DFT results

Measurements on LiRuGa2 (Fm-3m) find a volume of 14.03 Å³/atom (diffraction). Calculations on cubic LiRuGa$_2$ (Fm$\bar{3}$m) with PW91 yield a volume of 14.0 Å³/atom.
As measured, unstrained Ta2Co (I4/mcm) has a volume of 15.49 Å³/atom (diffraction). With SevenNet-l3i5 (machine-learned potential), we obtain for tetragonal Ta$_2$Co (I4/mcm) (-2% biaxial strain in the (001) plane) a volume of 15.3 Å³/atom.